Within SCAN, CeRhAs (space group Pnma) is found to have a volume of 19.8 A^3/atom. Measurements on CeRhAs (Pnma) find a volume of 19.92 Å³/atom (diffraction). Ag7AsS6 (space group P2_13) was studied in rVV10, where its volume equals 21.5 A^3/atom. Measurements on it find a volume of 20.52 Å³/atom (diffraction).